DFT results

PBEsol predicts that monoclinic Sn₅Cu₆ (-1% biaxial strain in the (001) plane) has an a of 10.78 Å, a unit cell dimension b of 7.188 Å, a lattice constant c of 9.878 Å, a theoretical density of 8.556 g/cm^3, a mean nearest-neighbour (NN) spacing of 2.566 Å and a smallest first-neighbour distance of tin of 2.601 Å. Experiment gives Sn5Cu6 (C2/c) a = 11.022, b = 7.282, c = 9.827 Å (on the paper's own axes). Experiment gives unstrained Sn5Cu6 (phase not stated) a density of 8.27 g/cm³.
GFN1-xTB (tight binding) gives SnSi₄C₃Ge₂ (space group P3m1, no. 156) an electronic density of states near the Fermi level (within about 0.2 eV) of 0.085 states/eV per atom.
r²SCAN predicts that Cs-I has an electronic density of states near the Fermi level (within about 0.2 eV) of 1.167 states/eV per atom and a Fermi-surface average of v_F of 6.182 10⁵ m/s.
HSEsol predicts that a sheet of GeSSe (remark: doubtful: the step to a band edge, which was taken from another method's bands, may not hold here) has an electron affinity χ of 5.72 eV.
PBE gives a two-dimensional crystal of SnHfS₂Se₂ (remark: doubtful) a work function φ of 6.02 eV.
PBE gives GaAl3N4 (space group R-3m) (+1.5% biaxial strain in the (11-20) plane, other dimensions held) an E(ε) − E(0) of 7.409 meV/atom and a mean in-plane stress σ_∥ (positive = tensile) of 8.943 GPa.
PBE predicts that InSbTe₃ (space group Immm, no. 71) (at 4 GPa) has an a of 4.293 Å, a unit cell dimension b of 6.133 Å, a lattice constant c of 22.45 Å, a theoretical density of 6.959 g/cm^3, a mean nearest-neighbour (NN) spacing of 3.021 Å and a smallest first-neighbour distance of tellurium of 2.975 Å.
PBE gives NbZrSiO6 (space group P3m1) a ΔE_f of -2.40 eV per atom.